Bi2Al4O9 (Pbam, no. 55), neutral Al vacancy defect (4-fold site), 30-atom host supercell
functional: PBEsol
average displacement of first-nearest-neighbor atoms away from the defect site: 0.196 Å
maximum host-atom displacement: 1.008 Å

InC (P63/mmc), (0001) surface, 5.0 Å film
functional: revPBE+D3(BJ)
electron work function: 4.31 eV

rutile-type palladium(II) fluoride (P42/mnm, no. 136)
functional: SevenNet-l3i5 (machine-learned potential)
ΔH_f: -1.13 eV per atom
measured: formation enthalpy -495 kJ/mol (at 298 K, by solution calorimetry)

Al6PAs5 (Pm)
functional: PBEsol
volume: 22.5 Å³/atom

CaFe2PAs (I4mm, no. 107), neutral antisite As on the P sublattice, 25-atom supercell, elemental reference states
functional: r²SCAN
remark: doubtful: it includes the strain energy of another functional's geometry
defect formation energy: 0.98 eV

rock-salt HfN (Fm-3m), (001) surface, 9.1 Å film
functional: PBE
average nearest-neighbour interatomic distance: 2.205 Å
slab thickness between the outermost nuclei: 6.921 Å
minimum interatomic distance: 2.133 Å

HgBa2CuO4 (P4/mmm, no. 123)
functional: PBEsol
average DOS within approximately ±0.4 eV of the Fermi level: 0.108 states/eV per atom

CoNi2Al3(10-10) surface (P-3m1, no. 164), film thickness 7.0 Å
functional: LDA
electron work function: 4.55 eV

ordered Sc0.5Al0.5N(11-20) surface (P3m1, no. 156), film thickness 10.0 Å
functional: PBE
electron affinity χ: 2.09 eV

CuCrBr4 (P2/m, no. 10)
functional: rVV10
lattice parameter a: 5.988 Å
unit-cell edge length b: 3.726 Å
c-axis lattice parameter: 6.684 Å

CoNiAl2 (Fm-3m, no. 225), Fe substituting for Co, 1 out of 8
functional: optB86b-vdW
average DOS within approximately ±0.4 eV of the Fermi level: 0.578 states/eV per atom
spin polarization near E_F: -3.92 %
total spin magnetic moment of the cell: 5.279 Bohr magnetons
largest atomic spin magnetic moment: 0.770 Bohr magnetons

SbAs3P4 (P1, no. 1)
functional: PBE+D3(BJ)
ΔH_f: 0.08 eV per atom

KHInBP2O9 (P-1, no. 2)
functional: PBEsol+D3(BJ)
volume: 11.6 Å³/atom

SnSi7C6Ge2 (Pm, no. 6)
functional: SevenNet-0 (machine-learned potential)
bulk modulus: 155 GPa

InGaS3 (R3c, no. 161)
functional: r²SCAN
volume: 20.2 Å³/atom

Ti2NbVO8 (C222, no. 21)
functional: PBE
total magnetic moment per atom: 0.16 μ_B/atom

ordered W0.5Mo0.5N(11-20) surface (P3m1, no. 156), film thickness 7.3 Å
functional: PBE
remark: doubtful: it includes the strain energy of another functional's geometry
surface energy per unit area: 1.24 J/m²

Ni (Fm-3m), (111) surface, 6.0 Å film
functional: PW91
total magnetic moment per atom: 0.65 μ_B/atom

ordered Al0.75Ga0.25P (P-43m, no. 215)
functional: PBEsol
max. Γ phonon freq. (computed cell): 434.3 cm⁻¹
ΔH_mix relative to AlP (F-43m) and GaP (F-43m): 1.887 meV per atom

FeCoPtNi (R3m, no. 160)
functional: PBEsol
calculated band gap: 0.00 eV

FeI2 (P-3m1)
functional: rev-vdW-DF2
volume: 30.4 Å³/atom

AgIn5S8 (F-43m, no. 216)
functional: r²SCAN
average DOS within approximately ±0.4 eV of the Fermi level: 0.016 states/eV per atom

L21 LuAu2In, Mg substituting for In, 1 out of 8
functional: r²SCAN
substitutional energy: -0.53 eV

K2ZrO3 (potassium zirconate) (Pnma, no. 62), Ba substituting for K, 1 out of 8
functional: SCAN
remark: doubtful: it includes the strain energy of another functional's geometry
substitutional energy: 0.40 eV

WSSe (P3m1), neutral W-on-Se antisite (site 2 of 4), 36-atom cell, from the pure elements
functional: vdW-DF-cx
remark: doubtful: it includes the strain energy of another functional's geometry
defect formation energy: 5.45 eV

ordered Al0.25Ga0.75P (P-43m, no. 215)
functional: PBEsol
calculated band gap: 1.52 eV

ordered GaP0.4As0.6(100) surface (Imm2, no. 44), film thickness 7.9 Å
functional: PBE
electron affinity χ: 3.91 eV

Zr2Ti2VN5 (Immm, no. 71)
functional: PET-OMat-S (machine-learned potential)
remark: not the ground state
bulk modulus: 242 GPa

h-TiAl2(010) surface, film thickness 12.1 Å
functional: PBE
average nearest-neighbour interatomic distance: 2.729 Å
slab thickness between the outermost nuclei: 10.33 Å
minimum interatomic distance: 2.683 Å

Fe3Co2Pt(110) surface (P4/mmm, no. 123), film thickness 7.8 Å
functional: LDA
total magnetic moment per atom: 2.05 μ_B/atom

InGa4PSb4 (Cm, no. 8)
functional: PBEsol
ΔH_f: -0.12 eV per atom

KSn2AsBr2(11-20) surface (P-6m2, no. 187), film thickness 8.3 Å
functional: r²SCAN
calculated band gap: 0.83 eV